First-principles data

At the PBEsol level, InGa₂P₃ (Imm2) (at a pressure of 1 GPa) shows a transverse sound velocity vt of the polycrystalline aggregate of 3.161 km/s and a θD from elastic constants of 376.9 K.
At the PET-OMat-S+D3(BJ) (machine-learned potential) level, K₂Ag₂SeTe (P4mm) (ε_[001] = +2.4%, uniaxial) shows an elastic strain energy of 1.835 meV atom⁻¹ and a uniaxial stress (tension positive) of 0.888 GPa.
At the PBEsol level, TiPtSi2 (Pmn21) (+1.5% biaxial strain in the (001) plane, other dimensions held) shows a density of electronic states g(E) within roughly 0.2 eV on either side of the Fermi level of 0.451 states/eV per atom.
At the PBE level, InAlB₂N₄ (Pm) shows a bulk elastic modulus of 177 GPa.
According to PBEsol, MgHgZn3S5 (R3m) has an E_f of -0.8 eV atom⁻¹.
At the PBE0 level, InGa₂B₂As₅ (I4̄m2) shows a calculated smallest direct gap of 1.632 eV.
At the PW91 level, ordered In₁.₅Ga₀.₅O₃ (R3) (remark: doubtful: it includes the strain energy of another functional's geometry) shows an E_f of -1.6 eV atom⁻¹.
At the PBEsol level, BaSr₂Ti₃O₉ (P3̄m1) shows a CBM effective mass of 0.55 m_e.
According to CHGNet 0.3.0 (machine-learned potential), CoZn (P6̄m2) (+1.5% biaxial strain parallel to (0001)) has a lowest optical-branch frequency at the BZ center (negative for an imaginary mode) of 126.4 cm-1.
At the Stillinger-Weber (force field) level, a free-standing 2D crystal of ordered W₀.₂₅Mo₀.₇₅S₂ (+4.5% uniaxial strain along the shortest lattice vector, other dimensions fixed) shows an elastic strain energy of 18.11 meV atom⁻¹ and an in-plane uniaxial stress (+ tensile, − compressive) of 4.375 N/m.
According to PBEsol+D3(BJ), AuZn₂Ga₂ (Ccc2) (lattice fixed to that of AuZn₂Sn₂) (remark: doubtful: a control may not isolate what it is meant to, or may not be quite as described) has a density of electronic states g(E) within roughly 0.2 eV on either side of the Fermi level of 0.463 states/eV per atom.
According to PBEsol, rock-salt lead telluride (Fm3̄m) (remark: without LO-TO splitting) has a top zone-centre optical mode of 49 cm-1. As measured, it has a highest zone-centre phonon of 25.81 cm⁻¹ (rocksalt, single crystal, 100 K, inelastic neutron scattering).